Computed values

CoPt in R-3m (on the lattice of RhPt) was studied in PET-OMat-S (machine-learned potential) (remark: without LO-TO splitting), where its highest phonon wavenumber at q = 0 (without LO–TO splitting) equals 207 1/cm.
As measured, ZnO (P63mc) has a volume of 11.80 Å³/atom (diffraction). ZnO in P42/mnm was studied in PET-OMat-S (machine-learned potential), where its atomic volume equals 13.0 Å³ per atom.
Sr2Pt3Ge in R-3m was studied in DFT-r2SCAN, where its near-Fermi-level density of states (DOS, window half-width ≈ 0.2 eV) equals 0.475 states/eV per atom, its VRH shear modulus G equals 38.09 GPa, its Young's modulus E in the Hill approximation equals 102.6 GPa, its elastic constant C11 equals 189.2 GPa, its elastic constant C12 equals 69.74 GPa and its elastic constant C13 equals 77.93 GPa.
Within DFT-r2SCAN, ZrAl3-type Pd3In in I4/mmm (+1% uniaxial strain along [001]) is found to have a ⟨ε_⊥⟩ of -0.433 %.